{"compound": "tetragonal CuInI₄ (copper indium iodide)", "space_group": "I-4", "method": "WC", "remark": "doubtful: it includes the strain energy of another functional's geometry", "E_form [eV per atom]": -0.6}
{"compound": "rhombohedral intermetallic Ta₂V₃Ni", "space_group": "R-3m", "method": "MACE-MPA-0 (machine-learned potential)", "atomic volume [Å3/atom]": 15}
{"compound": "rhombohedral Cd₅STe₄", "space_group": "R3m", "system": "uniaxial strain ∥ [1-100]: -0.8%", "method": "r²SCAN", "lowest ω_opt(Γ) (< 0 if imaginary) [cm⁻¹]": 21.01}
{"compound": "rhombohedral LiLaTe₂ (lithium lanthanum telluride)", "space_group": "R-3m", "method": "PBEsol", "atomic volume [Å3/atom]": 30}
{"compound": "HfFeGa5", "space_group": "P4/mmm", "method": "HSE06", "electronic density of states near the Fermi level (within about 0.2 eV) [states/eV per atom]": 0.270, "Hill-averaged shear modulus G_H [GPa]": 67.40, "Young's modulus (Voigt–Reuss–Hill average) [GPa]": 170.9, "second-order elastic constant C11 [GPa]": 234.8, "second-order elastic constant C12 [GPa]": 44.51, "second-order elastic constant C13 [GPa]": 84.80}
{"compound": "tetragonal intermetallic ZrTiPt", "space_group": "P4/nmm", "method": "r²SCAN", "mass per unit volume [g/cc]": 10.29, "mean NN distance [Å]": 2.780, "lattice parameter a [Å]": 3.233, "lattice constant c [Å]": 10.31, "mean bond length between the Pt site and its 13 nearest neighbours [Å]": 2.964}
{"compound": "monoclinic K₂HgPbO₄ (potassium mercury lead oxide)", "space_group": "P2/m", "method": "PBEsol", "lowest ω_opt(Γ) (< 0 if imaginary) [cm⁻¹]": 50.77}
{"compound": "monoclinic SnAu₂BaTe₂Se₂", "space_group": "C2", "method": "HSE06", "atomic volume [Å3/atom]": 33}
{"compound": "rhombohedral YGaF₆ (yttrium gallium fluoride)", "space_group": "R-3", "method": "PET-MAD-S 1.6 (machine-learned potential)", "lowest ω_opt(Γ) (< 0 if imaginary) [cm⁻¹]": 109.8}
{"compound": "tetragonal intermetallic In₂Pd₃Zn", "space_group": "P4/mmm", "method": "r2SCAN+rVV10", "electronic density of states near the Fermi level (within about 0.2 eV) [states/eV per atom]": 0.327}
{"compound": "tetragonal intermetallic ScIn₂Al", "space_group": "I-4m2", "method": "r²SCAN", "remark": "without LO-TO splitting", "highest phonon wavenumber at q = 0 (without LO–TO splitting) [cm⁻¹]": 227}
{"compound": "orthorhombic MgSnO₃ (magnesium tin oxide)", "space_group": "Cmcm", "method": "r²SCAN", "lowest ω_opt(Γ) (< 0 if imaginary) [cm⁻¹]": -80.22}
{"compound": "rhombohedral Zn₃CaBa₂O₃S₃", "space_group": "R3", "method": "MACE-MPA-0 (machine-learned potential)", "atomic volume [Å3/atom]": 21}
{"compound": "monoclinic Y₂K₂Se₃S", "space_group": "Cm", "method": "PET-OMat-S (machine-learned potential)", "polycrystalline transverse sound velocity [km/s]": 2.369, "Debye temperature from elastic wave velocities [K]": 254.8}
{"compound": "triclinic Ca₂Bi₂O₇ (calcium bismuth oxide)", "space_group": "P-1", "method": "SOGGA11-X", "computed electronic band gap [eV]": 4.4}
{"compound": "trigonal Sc₃Te₂Se", "space_group": "P-3m1", "method": "HSE06", "atomic volume [Å3/atom]": 23}
{"compound": "hexagonal ScZrN (scandium zirconium nitride)", "space_group": "P-6m2", "method": "HISS+SOC", "atomic volume [Å3/atom]": 16}
{"compound": "orthorhombic intermetallic Pd₂LiCd₅", "space_group": "Cmmm", "method": "PBEsol", "remark": "without LO-TO splitting", "highest phonon wavenumber at q = 0 (without LO–TO splitting) [cm⁻¹]": 344}
{"compound": "SrPt5", "space_group": "P6/mmm", "system": "-2.4% biaxial strain in the (10-10) plane", "method": "r²SCAN", "remark": "without LO-TO splitting", "highest phonon wavenumber at q = 0 (without LO–TO splitting) [cm⁻¹]": 224}
{"compound": "rhombohedral Ti₆CN₅", "space_group": "R32", "method": "r2SCAN+rVV10", "electronic density of states near the Fermi level (within about 0.4 eV) [states/eV per atom]": 0.535, "spin polarisation in the vicinity of the Fermi level [%]": 45.73, "largest on-site spin moment [Bohr magnetons]": 0.397}
{"compound": "trigonal Ti₅NbN₆ (titanium niobium nitride)", "space_group": "P-3m1", "method": "vdW-DF3-opt1", "computed electronic band gap [eV]": 0.0}
{"compound": "wurtzite GaN", "space_group": "P63mc", "system": "+2.25% shear strain between [1-100] and [11-20]", "method": "LDA", "lowest ω_opt(Γ) (< 0 if imaginary) [cm⁻¹]": 135.9}
{"compound": "tetragonal MgCd₂ZnTe₄ (magnesium cadmium zinc telluride)", "space_group": "P-42m", "method": "PET-OMAD-S (machine-learned potential)", "second-order elastic constant C44 [GPa]": 21.11, "ν_H": 0.336, "longitudinal sound velocity v_l (polycrystalline) [km/s]": 3.402, "polycrystalline transverse sound velocity [km/s]": 1.690, "Debye temperature from elastic wave velocities [K]": 177.1}
{"compound": "tetragonal Ba₂CaScSb₂ (barium calcium scandium antimonide)", "space_group": "P-4m2", "method": "HSE06", "E_form [eV per atom]": -0.9}
{"compound": "trigonal TiSnPtTe₆ (titanium tin platinum telluride)", "space_group": "P3m1", "method": "mBEEF", "electronic density of states near the Fermi level (within about 0.2 eV) [states/eV per atom]": 0.405}
{"compound": "cubic intermetallic CuAgZn₂", "space_group": "Fm-3m", "system": "same cell size and shape as PdAgZn₂", "method": "N12", "electronic density of states near the Fermi level (within about 0.2 eV) [states/eV per atom]": 0.248, "average band velocity magnitude at E_F [10⁵ m/s]": 13.98}
{"compound": "gamma-CuBr", "space_group": "F-43m", "observed": "band gap = 3.07 eV", "method": "HSE06", "computed smallest direct gap [eV]": 2.127}
{"compound": "triclinic InGaBi₂O₈ (indium gallium bismuth oxide)", "space_group": "P-1", "method": "HSE06", "computed electronic band gap [eV]": 1.2}
{"compound": "RbHgInBr6", "space_group": "P312", "method": "TASK", "effective mass of electrons [m_0]": 1.19}
{"compound": "tetragonal intermetallic BaMg₃La₂", "space_group": "P4/mmm", "system": "uniaxial strain ∥ [110]: -4.5%", "method": "r²SCAN", "⟨ε_⊥⟩ [%]": 1.048}
{"compound": "trigonal K₂NaRhH₆ (potassium sodium rhodium hydride)", "space_group": "P-3m1", "method": "BLYP", "bulk modulus B_0 [GPa]": 13}
{"compound": "trigonal MgCd₃STe₃", "space_group": "P3m1", "method": "PBEsol", "second-order elastic constant C13 [GPa]": 30.30, "second-order elastic constant C33 [GPa]": 71.07, "second-order elastic constant C44 [GPa]": 10.70, "ν_H": 0.361, "longitudinal sound velocity v_l (polycrystalline) [km/s]": 3.420, "polycrystalline transverse sound velocity [km/s]": 1.593}